DFT results

[HSE] Al₂BP₃ [P3m1]: calculated band gap = 1.8 eV
[HSE] CaPt2B2C [I4/mmm]: calculated band gap = 0.0 eV
[HSE] BaCaBeSb2 [Cmc21]: calculated band gap = 0.7 eV
[HSEsol] trinickel carbide (Ni₃C) [R3̄c], [112̄0] axis strained uniaxially by +2%: calculated band gap = 0.0 eV
[HSE] Pb₃ZnSe₄ [Amm2]: calculated band gap = 0.9 eV
[r²SCAN] In₃Ga₅P₂As₆ [R3m], pressurized to 1 GPa: calculated band gap = 0.4 eV
[DD-r2SCANH] Cd2Zn3S3Te2 [Cm]: calculated band gap = 1.9 eV
[HISS] SrRhGa [P4/nmm], biaxially strained by +1.5% in the (001) plane: calculated band gap = 0.0 eV
[HSEsol] iron diarsenide (FeAs₂) [Pnnm], pressurized to 8 GPa (remark: doubtful: the k-points may have missed a band edge, or a crossing of bands): calculated band gap = 1.2 eV; vs expt.: FeAs2 (marcasite, Pnnm) at ambient pressure: band gap 0.2 eV (single crystal, electrical resistivity)
[HSE] 6H-carborundum, +2.4% (0001) biaxial strain, out-of-plane dimension fixed: calculated band gap = 2.8 eV; vs expt.: unstrained SiC (α (mainly 6H), P63mc): band gap 2.86 eV (298 K)
[HSE] Sc₂InAl₂N₅ [R3m]: calculated band gap = 2.0 eV
[GGA-PBEsol] Ba₂Al₆BiSb [Amm2]: calculated band gap = 0.0 eV
[HSE] Ca₄Po₃Te [Pm3̄m], +3.6% (001) biaxial strain, out-of-plane dimension fixed: calculated band gap = 2.3 eV
[GGA-PBEsol] CdHg₃Te₄ [I4̄2m], at the lattice parameters of MgHg₃Te₄: calculated band gap = 0.0 eV
[DD-r2SCANH] MgH₄O₂Br₂ [C2/m], at the lattice parameters of MgH₄O₂I₂: calculated band gap = 7.5 eV
[GLLB-SC] TiSiS4 [I41/amd]: calculated band gap = 1.7 eV
[HSE] lead monotelluride (PbTe) [P6₃/mmc]: calculated band gap = 0.4 eV; vs expt.: PbTe (phase not stated): band gap 0.31 eV (298 K, direct, at L point)
[HSE] SrAuP [Cmc2₁]: calculated band gap = 0.5 eV
[GW (G0W0@r2SCAN)] LaGeN2F [Cmcm], -1.6% uniaxial strain along [100]: calculated band gap = 2.9 eV
[GGA-PBEsol] AuPdSb [F-43m]: calculated band gap = 0.0 eV
[LDA] LiI [P-3m1], -0.5% uniaxial strain along [1-100]: calculated band gap = 3.9 eV; vs expt.: unstrained LiI (Fm-3m): band gap 5.9 eV
[HSE] V₂Re [P3̄m1]: calculated band gap = 0.0 eV
[GGA-PBEsol] Cs₂NaIrCl₆ [Fm3̄m]: calculated band gap = 1.5 eV
[HISS] YPdP [P63/mmc], +1% biaxial strain in the (0001) plane: calculated band gap = 0.0 eV